When Ga2InTe3 (C2/m, monoclinic) is calculated with r²SCAN+D3(BJ), the atomic volume is 32.2 A^3/atom.
We ran PET-OMAD-S (machine-learned potential) on Mg4SiGe3P2As6 (P1, triclinic) and found that its atomic volume is 23.6 A^3/atom.
When In2CuPd8 (C2/m, monoclinic) is calculated with DFT (PBEsol), the atomic volume is 15.2 A^3/atom.
When TaZrHfS6 (P312, trigonal) is calculated with rVV10, the atomic volume is 21.7 A^3/atom.
When Pt6In8Si (R-3) is calculated with MACE-MPA-0 (machine-learned potential), the atomic volume is 20.0 A^3/atom.
We ran hybrid DFT (HSE06) on WNb5Ta4 (Amm2, orthorhombic) and found that its atomic volume is 17.7 A^3/atom.
We ran hybrid DFT (HSE06) on RuBiPb (Fdd2) and found that its atomic volume is 23.9 A^3/atom.
When HfRh6Al5 (Cmmm) is calculated with SevenNet-0 (machine-learned potential), the atomic volume is 14.2 A^3/atom.
When L12 Al3Dy is calculated with mBEEF, the atomic volume is 18.9 A^3/atom.
We ran DFT (PBEsol) on TiErSi (P4/nmm, tetragonal) and found that its atomic volume is 19.9 A^3/atom.
When ScSmSi (I4/mmm, tetragonal) is calculated with DFT (r2SCAN), the atomic volume is 25.0 A^3/atom. In the lab, ScSmSi (I4/mmm) shows a volume of 23.48 Å³/atom (diffraction).
We ran r²SCAN+SOC on Cu2PtAgIr8 (Imm2, orthorhombic) and found that its atomic volume is 14.2 A^3/atom.